With GGA-PBE, we obtain for GaY2BN4 in Pm an electron band mass of 1.01 m_0. With GGA-PBEsol, we obtain for Ba2Zr2Ti3O12 in R-3 an electron band mass of 2.37 m_0. With revTPSS, we obtain for fcc Cu a density of states within about 0.2 eV of the Fermi energy of 0.292 states/eV per atom, an average Fermi velocity of 11.06 10⁵ m/s, a Hill-averaged shear modulus G_H of 66.90 GPa, a Hill-averaged Young's modulus of 178.3 GPa, a C11 of 221.9 GPa and a C12 of 155.8 GPa. As measured, it has a shear modulus of 48.3 GPa (293 K, isotropic aggregate), a Young's modulus of 124 GPa (wire), a C11 of 169 GPa and a C12 of 121.4 GPa (fcc). Calculations on cubic HfO2 in Fm-3m with DFT-LDA yield a theoretical direct band gap of 3.537 eV. When HfO2 (phase not stated) is measured, the smallest direct gap is 5.9 eV. With rev-vdW-DF2, we obtain for Al3B5As8 in Pm a density of 4.469 g/cm3, an average nearest-neighbor distance ⟨d_NN⟩ of 2.081 Å, a lattice parameter along the a axis of 8.428 Å, a b-axis length of 3.488 Å, a cell length c of 9.290 Å and a β angle of the conventional unit cell of 92.56 °. With GGA-PBE, we obtain for ordered AlAs0.5Sb0.5 in P3m1 a V/N of 26.7 Å³/atom. Calculations on Ba4SbNbS8 in C2/m (-1.2% uniaxial strain along [010]) with GGA-PBE yield a lattice parameter along the a axis of 16.64 Å, a b-axis length of 4.903 Å, a cell length c of 10.06 Å, a density of 4.333 g/cm3 and an average transverse strain of 0.253 %. With GGA-PBE, we obtain for InGaAlP3 in Cc a density of 3.739 g/cm3, an average nearest-neighbor distance ⟨d_NN⟩ of 2.409 Å, a lattice parameter along the a axis of 6.916 Å, a b-axis length of 11.99 Å, a cell length c of 6.913 Å and a β angle of the conventional unit cell of 109.4 °.